Computed values

Y3Pd2Ga in P4/mmm; PBEsol; volume 21.2 Å³ per atom
Hg₂PbSTe₃Zn in Pmm2, orthorhombic; SCAN (remark: doubtful: it includes the strain energy of another functional's geometry); formation energy -0.26 eV per atom
CaMg₃Se₄ in Cm, monoclinic; PBEsol (remark: doubtful: the cell and its end members may not have kept one structure); energy of mixing from MgSe and CaSe in the P63mc structure 63.51 meV/atom
hcp potassium in P6₃/mmc, hexagonal; r²SCAN; volume 76.2 Å³ per atom; vs expt.: K (Im-3m): volume 71.77 Å³/atom (66 K, diffraction)